PBEsol predicts that substitutional Gd on the La site in SrLaIr [P3m1, #156] (1 in every 9 substituted) has a lattice constant a of 4.188 Å, a lattice constant c of 6.748 Å, a mean distance from the doped site to its 3 nearest neighbours of 2.724 Å and a change in volume per atom of -0.719 %.

PBEsol gives Ta2O5 [Cmmm, #65] a lattice constant a of 3.845 Å, a lattice constant b of 13.01 Å and a lattice constant c of 3.863 Å.

r2SCAN predicts that substitutional Cu on the Pt site (site 2 of 2) in TiAl3-type VPt3 (1 in every 24 substituted) has a lattice constant a of 3.849 Å, a lattice constant c of 7.903 Å, a mean distance from the doped site to its 12 nearest neighbours of 2.725 Å and a change in volume per atom of -0.604 %.

PBEsol predicts that L21-TiNi2Al has a lattice constant a of 5.826 Å. When it is measured, a = 5.87 Å.